Experimentally, bulk KCl (NaCl structure, Fm-3m) has a band gap of 8.5 eV (approximate value). a (110)-oriented B2 potassium chloride surface [Pm-3m] (t_film = 16.3 Å) was studied in DFT-r2SCAN, where its computed lowest direct bandgap equals 5.056 eV. As measured, bulk GaInO3 (β-Ga2O3 type, C2/m) has a band gap of 3.3 eV (approximate). Within HSE06@PBE, a (10-11)-oriented surface of gallium indium oxide (GaInO3) [R-3] (t_film = 8.6 Å) is found to have a computed lowest direct bandgap of 2.747 eV. Experimentally, bulk PbS0.5Se0.5 (alloy, Fm-3m) has a band gap of 0.33 eV (300 K). a (11-20)-oriented Pb2SSe surface [R-3m] (t_film = 8.6 Å) was studied in HSE03, where its computed lowest direct bandgap equals 1.772 eV. Within HSE06@PBE, a (001)-oriented surface of bismuth selenochloride (BiSeCl) [Pnma] (t_film = 11.7 Å) is found to have a computed lowest direct bandgap of 2.413 eV. Experiment gives bulk CuBiSCl2 (Cmcm) a band gap of 1.44 eV (polycrystal, optical transmission). Within r2SCAN+D3(BJ), a (100)-oriented CuBiSCl2 surface [Cmcm] (t_film = 6.0 Å) is found to have a computed lowest direct bandgap of 1.497 eV. In the lab, bulk ScN (rock-salt, Fm-3m) shows a smallest direct gap of 2.1 eV. Within DFT-PBE, a (001)-oriented rock-salt scandium mononitride surface [Fm-3m] (t_film = 11.3 Å) (remark: doubtful: the gap is so narrow that the bands may be crossed or inverted) is found to have a computed lowest direct bandgap of 0.024 eV. In the lab, bulk PbS (rocksalt, Fm-3m) shows a smallest direct gap of 0.41 eV (300 K, direct). The (001) surface of rock-salt PbS [Fm-3m] (14.6 Å film) was studied in DFT-PBEsol, where its computed lowest direct bandgap equals 0.651 eV. When AlN (P63mc) is measured, the band gap is 6.2 eV (2H, 300 K). wurtzite aluminum nitride was studied in SCAN, where its computed lowest direct bandgap equals 4.762 eV. Experimentally, bulk MoTe2 (P63/mmc) has a smallest direct gap of 1.06 eV (spectroscopic ellipsometry). A 2D slab of α-molybdenum ditelluride (2 layers thick) was studied in LDA (VWN), where its computed lowest direct bandgap equals 1.079 eV. The (100) surface of Ga3PAs2 [Pmn21] (5.9 Å film) was studied in HSE06@PBE, where its computed lowest direct bandgap equals 1.406 eV. GaNbC2 [P63mc] was studied in DFT-PBE, where its computed lowest direct bandgap equals 0.996 eV. Within DFT-PBEsol, GeSiO4 [P-421m] is found to have a computed lowest direct bandgap of 2.964 eV.